First-principles data

Formula	Symmetry	Case	Functional	Magnetic moment [μB per atom]	experiment
TiAgAl2	Fm-3m, no. 225	-	AM05	0.0	-
B2 CoTi	Pm-3m	-	r2SCAN meta-GGA	0.4	-
MnTe	Cmcm, no. 63	-	DFT (PBE)	0.0	-
FePd	P63/mmc, no. 194	-	DFT (PBEsol)	1.6	Fe0.5Pd0.5 (alloy, Fm-3m): saturation moment per atom 1.586 μB
Fe2CoNiB4	Pm, no. 6	ε_biax = +3% in the (010) plane, all other strains zero	DFT (PBEsol)	0.2	-
RuFe	Cmmm, no. 65	-	DFT-LDA	1.5	-
Fe5Co4Pd	P4/m	-2.4% uniaxial strain along [110], other dimensions held	DFT (PBEsol)	2.1	-
FePt3	P4/mmm, no. 123	under 6 GPa pressure	DFT (PBEsol)	0.0	FePt3 (disordered, Fm-3m) at ambient pressure: saturation moment per atom 1 μB (disordered by plastic deformation, 24.9 at.% Fe)